First-principles data

When GeSiS<sub>4</sub> (I-4) is calculated with HSE06 hybrid DFT, the cell volume per atom is 23.4 Å^3/atom.
When CsHgInF6 (P312) is calculated with DFT-LDA, the cell volume per atom is 20.2 Å^3/atom.
In experiments on CoSc2 (I4/mcm), the volume is 19.04 Å³/atom (diffraction). When CoSc<sub>2</sub> (I4/mcm) is calculated with CHGNet 0.3.0 (machine-learned potential), the cell volume per atom is 18.6 Å^3/atom.
We ran HSE06 hybrid DFT on CdBeO<sub>2</sub> (Pmc2<sub>1</sub>) and found that its cell volume per atom is 10.7 Å^3/atom.
When ZnPbBe<sub>2</sub>Te<sub>4</sub> (P3m1) is calculated with r2SCAN meta-GGA, the cell volume per atom is 29.0 Å^3/atom.
When Ag<sub>2</sub>TlNaTe<sub>2</sub> (P-3m1) is calculated with PET-OMAD-S (machine-learned potential), the cell volume per atom is 26.9 Å^3/atom.
When InScTe<sub>2</sub> (C2/m) is calculated with HSE06 hybrid DFT, the cell volume per atom is 31.0 Å^3/atom.
When AlGa<sub>2</sub>InSb<sub>4</sub> (P-42m) (ε<sub>biax</sub> = +1% in the (001) plane) is calculated with SevenNet-l3i5 (machine-learned potential), the cell volume per atom is 31.8 Å^3/atom.
Measurements on NaNO2 (Imm2) at ambient pressure find a volume of 13.92 Å³/atom (diffraction). When NaNO2 (Imm2) (at 10 GPa) is calculated with PBEsol+D3, the cell volume per atom is 10.4 Å^3/atom.
In the lab, unstrained IrW (Pmma) shows a volume of 14.78 Å³/atom (diffraction). We ran PET-OMat-S (machine-learned potential) on B19 IrW (ε<sub>biax</sub> = +1.5% in the (100) plane) and found that its cell volume per atom is 15.5 Å^3/atom.
We ran DFT (PBEsol) on PdRaBr<sub>6</sub> (R-3m) and found that its cell volume per atom is 29.8 Å^3/atom.
We ran HSE06 hybrid DFT on Ba4LiZn (P4/mmm) and found that its cell volume per atom is 48.1 Å^3/atom.